Calculated properties

Within r2SCAN, ScTe (space group P6_3/mmc, #194) (+3% strain along the [0001] axis, no transverse cell relaxation) is found to have a strain-induced change in total energy of 6.724 meV/atom and a uniaxial stress σ (positive in tension) of 2.843 GPa.

TiO2 (space group Pnma, #62) was studied in PBEsol0, where its calculated bandgap energy equals 5.26 eV. Experiment gives TiO2 (anatase, I41/amd) a band gap of 3.2 eV.

Sn2Mg3As2O2 (space group I4/mmm, #139) was studied in PBEsol, where its cell volume per atom equals 17.6 Å³ per atom.

ReSSe (space group P-3m1, #164) was studied in PBE+D3(BJ), where its elastic tensor component C33 equals 69.40 GPa, its elastic tensor component C44 equals 16.74 GPa and its Poisson's ratio (Hill) equals 0.264.

Within PBEsol, Ni2GaSb (space group Pmn2_1, #31) (under uniaxial strain of -1.2% in the [001] direction) is found to have a DOS within ~0.2 eV of EF of 0.310 states/eV per atom, a strain-induced change in total energy of 0.674 meV/atom and a uniaxial stress σ (positive in tension) of -0.830 GPa.

A sheet of MoSSe (-1.5% uniaxial strain in its plane, at right angles to a shortest lattice vector) was studied in r2SCAN+rVV10 (remark: doubtful), where its valence band maximum below the vacuum level equals 6.20 eV.

Mg3SeTe2 (space group P3m1, #156) was studied in PBE+D3(BJ), where its bulk modulus B equals 41 GPa.

bcc Ba was studied in AM05, where its DOS within ~0.2 eV of EF equals 1.278 states/eV per atom and its mean Fermi speed equals 3.599 10⁵ m/s.

An isolated sheet of WVS4 (in-plane strain: +3%, biaxial) was studied in PBEsol, where its workfunction equals 5.96 eV.

Within LAK, ordered Hf0.5Ti0.5Si (space group P2_1/m, #11) ((001) biaxial strain, ε = +2.4%) is found to have a DOS within ~0.2 eV of EF of 0.252 states/eV per atom.

InGa2P2As (space group Cm, #8) was studied in PBEsol, where its ΔEf equals -0.30 eV atom⁻¹.

Within r2SCAN, Pb2BiNbO6 (space group Amm2, #38) is found to have a directionally averaged hole effective mass (harmonic mean) of 0.664 mₑ.

Mg3FeSi2O8 (space group Pmc21) (+1.5% uniaxial strain along [010]) was studied in r2SCAN, where its a-axis lattice constant equals 5.998 angstrom, its unit cell dimension b equals 4.821 angstrom, its unit-cell parameter c equals 10.18 angstrom, its calculated density equals 3.529 g/cc, its nearest-neighbor distance averaged over all atoms equals 1.757 angstrom and its minimum first-shell distance around Mg equals 2.052 angstrom.

Within MACE-MPA-0 (machine-learned potential), PbSrSn2O6 (space group I-42m, #121) is found to have a cell volume per atom of 13.8 Å³ per atom.

TaMoS2Te2 (space group P-6m2, #187) (under uniaxial strain of -0.8% in the [0001] direction) was studied in SCAN, where its DOS within ~0.2 eV of EF equals 0.705 states/eV per atom.

Within r2SCAN, an isolated sheet of ordered Zn0.75Cd0.25Br2 (cell parameters taken from Zn3CoBr8) is found to have a valence band maximum below the vacuum level of 7.28 eV.